Calculated properties

Crystal; Space group; observed; Functional; Volume [Å³ per atom]
C40 VSi2; -; volume 12.82 Å³/atom (diffraction); DFT-PBE; 12.8
B27-TiB; -; volume 10.67 Å³/atom (diffraction); vdW-DF-cx; 10.5
Mg3Al2Si3O12; Ia-3d; volume 9.40 Å³/atom (diffraction); B3LYP; 9.6
cubic Laves phase LaRu2; -; volume 19.49 Å³/atom (diffraction); HSE06+D3; 17.7
Ni2B; I4/mcm; volume 8.82 Å³/atom (diffraction); vdW-DF-cx; 8.6
BiTeCl; P6_3mc; -; DFT-PBEsol; 32.8
ZrAu2; I4/mmm; -; r²SCANh; 18.7
danburite (CaSi2B2O8); -; volume 10.46 Å³/atom (diffraction); revPBE+D3; 10.6
Mo; -; volume 15.59 Å³/atom (diffraction); revTPSS; 15.4
gamma-CuBr; -; volume 23.03 Å³/atom (diffraction); vdW-DF2; 26.1
Zr2Co; I4/mcm; volume 18.62 Å³/atom (diffraction); rVV10; 18.7
NaB15; Imma; volume 7.92 Å³/atom (diffraction); vdW-DF3-opt2; 7.8
D8₈ Mn5Si3; -; volume 12.38 Å³/atom (diffraction); vdW-DF3-opt2; 11.3
δ-CsPbI3; -; volume 44.39 Å³/atom (293 K, diffraction); PBE+D3; 44.6
AsSeI; P2_1/c; volume 30.09 Å³/atom (diffraction); r²SCAN+D3; 30.4
high-temperature Ru2Ge3; -; volume 14.76 Å³/atom (diffraction); r²SCAN+D4; 15.1
hexagonal Ti5Si3; -; volume 15.57 Å³/atom (diffraction); revTPSS; 15.1
portlandite (Ca(OH)2); -; volume 10.96 Å³/atom (diffraction); DFT (LDA); 9.8
LaIn3; Pm-3m; -; optB86b-vdW; 26.7
NaBO2; R-3c; volume 11.08 Å³/atom (diffraction); DFT-PBE; 11.4
α-Cd3As2; I4_1/acd; volume 25.36 Å³/atom (100 K, diffraction); LAK; 27.7
cubic Laves phase ZrMo2; -; volume 17.92 Å³/atom (diffraction); PBE0; 18.0
rock-salt HoN; -; volume 14.47 Å³/atom (diffraction); RPBE; 14.8
grossite CaAl4O7; -; volume 12.32 Å³/atom (diffraction); vdW-DF3-opt2; 12.5